Crystal, Symmetry, measured, Theory, Remark, Result
MgTm2CS2, #164, -, hybrid DFT (HSE06), 4f levels left out, calculated Eg (direct) 1.45 eV
RaBON, #167, -, hybrid DFT (HSE06), -, calculated Eg (direct) 3.62 eV
HfSi5N8, #12, -, hybrid DFT (HSE06), -, calculated Eg (direct) 3.68 eV; calculated band gap including spin-orbit coupling 3.48 eV; density 4.61 g/cm^3; energy above the convex hull of competing phases 63 meV atom⁻¹
Bi2Cr5O18, C2, -, hybrid DFT (HSE06), -, calculated Eg (direct) 2.88 eV; calculated band gap including spin-orbit coupling 2.81 eV
La2TaO6H, #4, -, hybrid DFT (HSE06), -, calculated Eg (direct) 5.90 eV; calculated band gap including spin-orbit coupling 5.86 eV; density 6.65 g/cm^3; energy above the convex hull of competing phases 65 meV atom⁻¹
SnNaP, #160, -, hybrid DFT (HSE06), -, calculated Eg (direct) 1.93 eV
NbCuSe2, #186, -, hybrid DFT (HSE06), -, calculated Eg (direct) 1.51 eV; calculated band gap including spin-orbit coupling 0.26 eV
CuBiP2Se6, #163, "band gap = 1.2 eV (powder, 295 K, diffuse reflectance)", HSE06+D3, -, calculated Eg (direct) 1.84 eV; density 5.78 g/cm^3; energy above the convex hull of competing phases 7 meV atom⁻¹